Calculated properties

## La2O6SnZn in No. 14
hybrid DFT (HSE06) results
calculated VBM–CBM gap: 4.74 eV

## Pb2ZrTiO6 in I4mm
hybrid DFT (HSE06) results
calculated direct band gap: 3.95 eV
calculated band gap in the presence of spin-orbit coupling: 3.12 eV
volumetric mass density: 7.93 g/cm3
energy relative to competing phases: 41 meV per atom

## GeLiO5Ta in No. 15, (100) surface plane
DFT (r2SCAN) results
E_surf: 1.25 J/m²

## Nd4PbTe3 in No. 139, (100) surface plane
DFT (r2SCAN) results
non-dissociative NH3 adsorption energy with the r2SCAN functional: -0.91 eV

## CaLa2Zn8 in No. 71
r²SCAN+rVV10 results
atomic volume: 20.6 Å3/atom

## ScZr11 in No. 191
DFT (r2SCAN) results
volumetric mass density: 6.20 g/cm3
energy relative to competing phases: 60 meV per atom
cohesive energy (E_coh): 5.51 eV/atom
density of states at the Fermi level: 0.87 per eV per atom

## AgCd3Sc4 in No. 123, (214) surface plane
DFT (r2SCAN) results
remark: perhaps lowered by a distortion
E_surf: 1.31 J/m²

## FeIrO4 in No. 65
r²SCANh results
calculated direct band gap: 0.82 eV
volumetric mass density: 8.23 g/cm3
energy relative to competing phases: -3 meV per atom

## α-hafnium
DFT (r2SCAN) results
bulk modulus: 111 GPa
expt.: bulk modulus 109 GPa (hcp)

## xenotime holmium phosphate
hybrid DFT (HSE06) results
remark: 4f moments left out
magnetic moment per atom: 0.00 Bohr magnetons per atom

## Al8Cr4Dy in No. 139
DFT (LDA) results
heat of formation: -0.20 eV/atom

## TlP5 (thallium pentaphosphide) in No. 26
hybrid DFT (HSE06) results
calculated VBM–CBM gap: 1.74 eV

## In4Li5 in No. 164, (0001) surface plane
DFT (r2SCAN) results
remark: on (0001), O next to Li, H to In and Li
r2SCAN E_act for H2O_ads dissociation: 0.44 eV
adsorption energy ΔE_ads of H2O dissociated into neighboring fragments, calculated with r2SCAN: -1.35 eV
r²SCAN transition state energy for dissociative chemisorption of H2O: -0.243 eV

## Ni2SSe2Ta in No. 11
r²SCAN+rVV10 results
heat of formation: -0.66 eV/atom

## Au3Co5 in No. 65
DFT (r2SCAN) results
volumetric mass density: 13.42 g/cm3
energy relative to competing phases: 184 meV per atom
cohesive energy (E_coh): 4.05 eV/atom
density of states at the Fermi level: 0.47 per eV per atom

## SeTeZn2 in No. 160
HSE06+D3 results
heat of formation: -0.65 eV/atom

## SbTaZr in No. 139, (001) surface plane
DFT (r2SCAN) results
remark: on (001), next to Zr
r2SCAN H2O(g) dissociative chemisorption barrier: 0.36 eV
r2SCAN E_act for H2O_ads dissociation: 1.08 eV
r²SCAN transition state energy for dissociative chemisorption of H2O: 0.36 eV
adsorption energy ΔE_ads of H2O dissociated into neighboring fragments, calculated with r2SCAN: -1.05 eV

## Y3AlO6 in Cmc21, (110) surface
DFT (r2SCAN) results
E_surf: 1.14 J/m²

## AuNiSn2 in No. 164, (11-20) surface plane, no spin
DFT (r2SCAN) results
E_surf: 1.03 J/m²

## Zn2SiO4 in R-3, Mn on Si's site
the study of a defect (r²SCAN, against HSE06's band edges) results
formation energy of the defect with the Fermi level at mid-gap, under growth conditions that favour it: 1.73 eV

## AlRh48W23 in No. 6, no spin
DFT (r2SCAN) results
volumetric mass density: 14.87 g/cm3
cohesive energy (E_coh): 6.50 eV/atom
density of states at the Fermi level: 0.378 per eV per atom

## N8Nb8O24SnSr15 in No. 8
DFT (r2SCAN) results
atomic volume: 14.9 Å3/atom

## O5Ti4 in No. 87
DFT (r2SCAN) results
volumetric mass density: 5.00 g/cm3
energy relative to competing phases: 56 meV per atom
cohesive energy (E_coh): 6.61 eV/atom
density of states at the Fermi level: 0.39 per eV per atom

## As3Cd2SbSi2 in No. 5
r²SCAN+rVV10 results
atomic volume: 25.1 Å3/atom

## orthorhombic calcium titanate in No. 62, interstitial Pd
r²SCAN, against HSE06's band edges results
position of the defect's donor level below E_CBM: 0.84 eV
min(ET − EV, EC − ET) for the deepest defect level: 1.25 eV

## CaFe2O4-type strontium indate
G0W0 with the Bethe-Salpeter equation (from r²SCAN) results
calculated optical band gap (G0W0-BSE): 3.70 eV
lowest zero-momentum exciton energy EX (G0W0/BSE): 3.75 eV
calculated excitonic binding energy entering the optical bandgap: 0.22 eV
expt.: band gap 3.67 eV (orthorhombic, powder, diffuse reflectance)

## Sr2NiWO6 (strontium nickel tungstate) in No. 14
r²SCAN+U results
atomic volume: 12.3 Å3/atom
expt.: Sr2NiWO6 (I4/m): volume 12.22 Å³/atom (diffraction)

## KSbZn in No. 194
DFT (r2SCAN) results
atomic volume: 31.2 Å3/atom
expt.: volume 31.24 Å³/atom (diffraction)

## Mn2Sc in No. 63, (001) surface plane
DFT (r2SCAN) results
work function: 3.09 eV

## Ag16AsO32Si7Zn8 in No. 1
DFT (r2SCAN) results
magnetic moment per atom: 0.00 Bohr magnetons per atom

## Ba4N4V in No. 2, neutral vacancy on the N sublattice
DFT (r2SCAN) results
vacancy-induced change in total magnetic moment: 1 μB

## BaLa2ZnO5 in I4/mcm
PBEsol ΔSCF, scaled to measurement results
estimated E_abs (Ce³⁺, lowest 4f→5d): 2.71 eV